DFT-PBEsol predicts that AgKTe [P4/nmm, tetragonal] has a formation energy of -0.59 eV/atom.

PBEsol+D3(BJ) predicts that zinc blende aluminum phosphide (110) [F-43m, cubic] (7.7 Å film) has a valence band maximum below the vacuum level of 6.00 eV.

DFT-PBE gives ScAlO3 (scandium aluminate) [R3c, rhombohedral] a volume of 10.0 Å3/atom. As measured, ScAlO3 (Pnma) has a volume of 9.30 Å³/atom (diffraction).

DFT-PBE gives Cr3VC4 [Pmmm, orthorhombic] a DOS within ~0.4 eV of E_F of 0.856 states/eV per atom, a spin polarization near the Fermi level of 34.09 % and a largest single-site spin moment (m_max) of 1.239 Bohr magnetons.

DFT-PBE predicts that tetragonal strontium hafnate [I4/mcm, tetragonal] has a volume of 14.0 Å3/atom.

DFT-PBE gives a neutral Ge vacancy (site 6 of 8) in SnSi3Ge4 [Cm] (48-atom cell, from the pure elements) an energy of formation of 2.42 eV.

DFT-PBEsol gives SrBa3F4I4 [I4mm, tetragonal] a m_e* of 0.58 m_0.

DFT-PBEsol predicts that marcasite-type chromium diantimonide (010) (16.9 Å film) has an average nearest-neighbor distance ⟨d_NN⟩ of 2.672 Å, a z_max − z_min of the slab's atomic positions of 15.96 Å and a shortest nearest-neighbor distance of 2.644 Å.